LaFe$_{4}$Al$_{3}$O$_{12}$ (P1) by r²SCAN+U → bulk modulus 217 GPa
B4CN3 (P-43m) by r²SCAN → volume 6 Å³/atom
Co3Ga2Ge2 (R3m) by r²SCAN → energy of formation -0.1 eV/atom
MnSc2Se4 (Cmmm) by r²SCAN+rVV10 (remark: the magnetic order is undecided) → net moment 0.0 μB/atom; vs experimental value: MnSc2Se4 (Fd-3m): saturation moment per atom 0.6786 μB (single crystal, in a saturating field, 0.5 K, pulsed-field magnetization to 23 T)
L21 ScCu$_{2}$Ga by r²SCAN → density 6.97 g/cm³, cohesive energy 4.06 eV/atom, states at Fermi level 0.32 per eV per atom
CoVO$_{4}$ (Cmcm), element: Li by r²SCAN → mean binding energy of Li in the voids 3.34 eV per atom, mean voltage on filling with Li 3.34 V, swelling on filling with Li 17.0 %, Li atoms taken up per formula unit 1, energy above rivals once filled with Li 12 meV per atom
NbIrB (Pnma) by PBE → volume 13 Å³/atom
PNH3Cl3 (Cm) by r²SCAN+D4 → density 1.85 g/cm³, energy above competing phases 88 meV/atom
NaFePdF6 (P312) by r²SCAN → density 4.09 g/cm³, energy above competing phases 32 meV/atom, cohesive energy 3.97 eV/atom
Sn2GeSi (I-42d) by r²SCAN → net moment 0.0 μB/atom
FrIBr (I4/mmm) by r²SCAN → energy of formation -1.3 eV/atom
Th$_{2}$FeAl$_{4}$Ge$_{2}$ (I4/mmm) by r²SCAN → net moment 0.0 μB/atom
Rb$_{3}$LiO$_{2}$ (P4$_{2}$/mnm) by r²SCAN → energy of formation -1.2 eV/atom
IO$_{3}$ (C2/m) by r²SCAN+rVV10 → volume 14 Å³/atom
LiMn$_{2}$Sn$_{2}$S$_{8}$ (C2) by r²SCAN → energy of formation -0.7 eV/atom
NaLiGeS$_{3}$ (P3$_{1}$) by r²SCAN+rVV10 → density 2.48 g/cm³, energy above competing phases 49 meV/atom, cohesive energy 3.64 eV/atom
PdHg2Pb2 (P4/mnc) by r²SCAN → volume 25 Å³/atom
TlAs (P2$_{1}$2$_{1}$2$_{1}$) by r²SCAN+rVV10 → volume 28 Å³/atom
NaAgPb$_{2}$F$_{11}$ (P$\bar{1}$) by r²SCAN → volume 15 Å³/atom
O3-NaTiO$_{2}$ by r²SCAN → density 4.02 g/cm³, energy above competing phases -5 meV/atom, cohesive energy 5.56 eV/atom, states at Fermi level 0.29 per eV per atom
AgF3 (R-3c) by HSE06 → computed band gap 2.1 eV
SrAl$_{2}$ (I4$_{1}$/amd), compare: structure by BEEF-vdW → formation energy in BEEF-vdW -0.198 eV per atom, spread of the formation energy over BEEF-vdW's ensemble 0.191 eV per atom, spread of the energy above the lower structure in its try's report 50 meV per atom, share of the ensemble in which it lies below the lower structure in its try's report 12 %
KBaMn$_{4}$As$_{4}$ (P4/mmm) by r²SCAN → volume 23 Å³/atom
PbGe(AsO$_{4}$)$_{2}$ (C2/m) by derived from r²SCAN and from AFQMC on cohesion (with the RPA's size correction) → cohesive energy by AFQMC per volume 0.336 eV/Å³